{"compound": "hexagonal KTcAgH9", "space_group": "P-6m2, #187", "method": "r²SCAN", "mean atomic volume [Å^3/atom]": 10.1}
{"compound": "tetragonal lead(II) iodide (PbI2)", "space_group": "I-42d, #122", "experiment": "PbI2 (R-3m): volume 41.84 Å³/atom (diffraction)", "method": "r2SCAN+rVV10", "mean atomic volume [Å^3/atom]": 49.4}
{"compound": "cubic U3BiN", "space_group": "Pm-3m, #221", "method": "r²SCAN", "mean atomic volume [Å^3/atom]": 22.9}
{"compound": "Heusler Ru2TaAl", "space_group": "Fm-3m", "method": "r²SCAN", "mean atomic volume [Å^3/atom]": 14.5}
{"compound": "monoclinic silicon diarsenide (SiAs2)", "space_group": "Cm, #8", "experiment": "SiAs2 (Pa-3): volume 18.21 Å³/atom (diffraction)", "method": "r2SCAN+rVV10", "mean atomic volume [Å^3/atom]": 22.6}
{"compound": "ScZn3", "space_group": "P63/mmc", "method": "r²SCAN", "mean atomic volume [Å^3/atom]": 16.1}
{"compound": "tetragonal Pa2Ir2In", "space_group": "P4/mbm, #127", "method": "r²SCAN", "mean atomic volume [Å^3/atom]": 21.4}
{"compound": "alpha-TiNBr", "space_group": "Pmmn", "experiment": "volume 18.26 Å³/atom (diffraction)", "method": "r2SCAN+D3", "mean atomic volume [Å^3/atom]": 18.2}
{"compound": "orthorhombic KFe2S3", "space_group": "Cmcm, #63", "experiment": "volume 22.51 Å³/atom (diffraction)", "method": "r²SCAN", "mean atomic volume [Å^3/atom]": 24.8}
{"compound": "NaHg2", "space_group": "P6/mmm", "experiment": "volume 23.58 Å³/atom (diffraction)", "method": "r²SCAN", "mean atomic volume [Å^3/atom]": 24.3}
{"compound": "Mg5Ni3Sb", "space_group": "C222", "system": "no spin", "method": "r²SCAN", "mean atomic volume [Å^3/atom]": 16.8}
{"compound": "trigonal Li2VO2", "space_group": "P-3m1, #164", "method": "r²SCAN", "mean atomic volume [Å^3/atom]": 8.6}